Calculated properties

A (010) slab of fergusonite yttrium orthoniobate (thickness t = 10.9 Å) was studied in DFT-PBEsol, where its electron affinity equals 3.71 eV. Within DFT-PBEsol, a (0001) slab of Sr<sub>3</sub>GaN<sub>3</sub> [P6<sub>3</sub>/m] (thickness t = 10.7 Å) is found to have an electron affinity of 2.81 eV. Within HSE06@PBE, a (10-10) film of Sr2MgH6 (about 9 Å thick (on the ordered crystal's own axes), with Cl for the outermost H) is found to have an electron affinity of 1.35 eV. Within DFT (LDA), a (11-20) slab of BaSrPI [R3m] (thickness t = 4.6 Å) is found to have an electron affinity of 2.20 eV. Within DFT (LDA), an ultrathin sheet of ordered Sb<sub>2</sub>Se<sub>0.5</sub>Te<sub>2.5</sub> [C2/m] (2-layer stack) is found to have an electron affinity of 4.48 eV. Within DFT (r2SCAN), an ultrathin sheet of MnBi<sub>2</sub>Te<sub>4</sub> is found to have an electron affinity of 4.00 eV. A (010) slab of disilicon dinitride oxide [Cmc2<sub>1</sub>] (thickness t = 11.0 Å) was studied in DFT-PBE, where its electron affinity equals 3.32 eV. In the lab, InSe (layered, R3m) shows an electron affinity of 4.45 eV (few layers). A sheet of monoclinic InSe [C2/m] (1 layer) was studied in PBE+D3, where its electron affinity equals 3.73 eV.